Computed values

Ba3In2O5Cl2 (I213)
functional: DFT-HSE06
calculated min. direct gap: 4.26 eV

Cu2AuTaSe4 (#111)
functional: DFT-HSE06
calculated min. direct gap: 2.57 eV

LiInGeTe4 (Pc)
functional: DFT-HSE06
calculated min. direct gap: 1.86 eV

ramsdellite TiO2
functional: DFT-HSE06
calculated min. direct gap: 4.32 eV
observed: TiO2 (anatase, I41/amd): smallest direct gap 3.98 eV (experiment quoted from earlier work)

ZnC2PH6Cl (P21/c)
functional: DFT-HSE06
calculated min. direct gap: 4.30 eV

BaCdTi2O6 (#26)
functional: DFT-HSE06
calculated min. direct gap: 4.15 eV

AgCrS2 (#160)
functional: DFT-HSE06
calculated min. direct gap: 2.57 eV

Ca3SbN (#194)
functional: DFT-HSE06
calculated min. direct gap: 1.73 eV
mass density: 3.63 g/cm³
formation energy ΔEcp relative to the most competing phases: 23 meV/atom

NaTlSe (F-43m)
functional: DFT-HSE06
calculated min. direct gap: 1.47 eV

Zn2(BO3)(OH) (#4)
functional: DFT-HSE06
calculated min. direct gap: 5.22 eV
observed: band gap 5.33 eV (powder, 295 K, diffuse reflectance)

Li2Si3B2O10 (P3121)
functional: DFT-HSE06
calculated min. direct gap: 7.73 eV

LiLa2SbO6 (#14)
functional: DFT-HSE06
calculated min. direct gap: 6.29 eV